Computed values

| crystal | symmetry | case | experiment | method | result |
|---|---|---|---|---|---|
| BiVSe₄ (bismuth vanadium selenide) | P2₁/m, no. 11 | starting from the P21 structure | - | HSEsol | calculated minimum direct band gap 1.512 eV |
| AlBNP | P-6m2 | - | - | r2SCAN+D3(BJ) | hole effective mass (harmonic mean over directions) 0.236 m₀ |
| ordered Sn₀.₅Ge₀.₅S | Pmc2₁, no. 26 | with the lattice vectors of SnGeSe₂ | - | rVV10 | calculated minimum direct band gap 1.448 eV |
| BiTe (bismuth telluride) | P-3m1, no. 164 | - | - | r2SCAN+D3(BJ) | calculated band-gap energy 0.00 eV |
| Hf₂Al₃C₄ (hafnium aluminum carbide) | P6₃/mmc, no. 194 | [0001]–[1-100] shear strain: +1.8% | - | MACE-MPA-0 (machine-learned potential) | strain energy E_s 1.589 meV/atom; shearing stress 2.382 GPa |
| K₂SbNbO₆ | P4/mmm, no. 123 | -2.4% biaxial strain parallel to (001) | - | HSE06@PBE | calculated band-gap energy 2.70 eV |
| K2AgInCl6 | Fm-3m | - | - | PET-OMAD-S (machine-learned potential) | enthalpy of formation -1.35 eV per atom |
| HfZrTiN₃ (hafnium zirconium titanium nitride) | C2/m, no. 12 | +1% (001) biaxial strain, out-of-plane dimension fixed | - | TPSS | calculated band-gap energy 0.00 eV |
| Nb | Im-3m | - | volume = 18.56 Å³/atom (diffraction) | LAK | V/N 19.0 Å3/atom |
| TiSnS₄ (titanium tin sulfide) | I-4, no. 82 | +3% axial strain along [001] at fixed cross-section | - | PET-OMAD-S (machine-learned potential) | strain energy E_s 2.274 meV/atom; uniaxial stress (tension positive) 0.947 GPa |
| perovskite CaMnO₃ | Pnma, no. 62 | ↑↓↑↓ spin stacking of (001) planes | CaMnO3 (Pnma): optical gap = 1.55 eV (at room temperature, from the onset of optical conductivity) | DFT-PBE | calculated band-gap energy 0.58 eV |
| Li2TaNbO6 | C2/c | - | - | MACE-MPA-0 (machine-learned potential) | V/N 12.6 Å3/atom |